DFT results

Calculations on Ga6As (R-3m, #166) with r2SCAN+SOC yield a calculated energy gap of 0.0 eV.
Calculations on Ba2TiSnO6 (P4/mmm, #123) with r²SCAN yield an enthalpy of formation of -3.0 eV atom⁻¹.
Calculations on MgZn2O3 (P6_3mc, #186) with AM05 yield a calculated energy gap of 1.5 eV. Experimentally, MgZn2O3 (alloy, P63mc) has a band gap of 3.99 eV (film, optical transmission).
With PBE, we obtain for MoAs2 (C2/m) a volumetric mass density of 7.902 g/cm³, an average nearest-neighbor distance of 2.565 Å, a unit-cell edge length a of 9.149 Å, a b of 3.330 Å, a c-axis lattice parameter of 7.769 Å and a cell angle beta (conventional cell) of 119.2 degrees. Experiment gives MoAs2 (C2/m) a = 9.062, b = 3.296, c = 7.715 Å (monoclinic OsGe2-type, C12/m1 setting, powder XRD, on the paper's own axes).